First-principles data

We ran DFT (r2SCAN) on PtRh2Ru in I-4m2 ([001] axis strained uniaxially by +0.5%) and found that its calculated band gap is 0.00 eV. When AuAgBaTe2 in Cmme is calculated with DFT-LDA, the calculated band gap is 0.48 eV. We ran DFT-LDA on Sn2ZrSe6 in R-3 (in the unit cell of TiSn2Se6) and found that its calculated band gap is 0.00 eV. We ran hybrid DFT (HSE06) on Cu2Nb2Sr in I4/mmm and found that its calculated band gap is 0.00 eV. In the lab, CdF2 (Fm-3m) shows a band gap of 7.8 eV (an indirect gap, at an unstated temperature). When fluorite CdF2 in Fm-3m is calculated with DD-RSH-CAM, the calculated band gap is 8.12 eV. We ran hybrid DFT (HSE06) on HgCd2MgTe4 in Pm (under 2 GPa) and found that its calculated band gap is 1.42 eV. When BaHBrCl in Pm (+1% (001) biaxial strain) is calculated with r²SCAN+D4, the calculated band gap is 5.56 eV. We ran DFT-LDA on Cd2SnSiAs4 in I-4 (remark: doubtful: the gap is so narrow that the bands may be crossed or inverted) and found that its calculated band gap is 0.13 eV. We ran OFR2 on SnHfSe2Te2 in P-3m1 ([0001] axis strained uniaxially by -3.6%) and found that its calculated band gap is 0.00 eV. We ran AM05 on MgZn2Te3 in Imm2 and found that its calculated band gap is 1.55 eV. We ran optPBE-vdW on In2Ga2S3Se in P3m1 (at 3 GPa) and found that its calculated band gap is 0.79 eV. Experimentally, GeP (C2/m) has a band gap of 0.9 eV. We ran mBEEF on tetragonal GeP and found that its calculated band gap is 0.00 eV.